DFT results

Crystal & Symmetry & System & lab value & Functional & Calculated band gap [eV] \\
\hline
Ga5AlN6 & No. 146 & (0001)-plane biaxial strain: -2.4%, cell clamped out of plane & - & r²SCAN+rVV10 & 2.95 \\
Ge2SbSe2I3 & Cmcm & - & - & HSE06@PBE & 1.04 \\
half-Heusler zirconium nickel tin & No. 216 & under biaxial strain of -1% in the (001) plane & unstrained ZrNiSn (half-Heusler, F-43m): band gap = 0.5 eV (single crystal, angle-resolved photoemission spectroscopy) & AM05 & 0.48 \\
InGe2TaO6 & No. 123 & - & - & r²SCAN+rVV10 & 1.02 \\
Mn2AsCl & No. 99 & - & - & TPSS & 0.00 \\
Ag2PbGeS4 & No. 12 & in the unit cell of Na2PbGeS4 & unstrained Ag2PbGeS4 (Ama2): band gap = 1.82 eV (absorption onset) & PBEsol & 0.00 \\
Ga4Sb3As & No. 8 & under biaxial strain of +1% in the (001) plane & unstrained GaAs0.25Sb0.75 (alloy, F-43m): band gap = 0.68 eV (polycrystal, 300 K, optical) & PBE & 0.00 \\
CdZnO2 & R-3m & - & - & PBEsol & 0.00 \\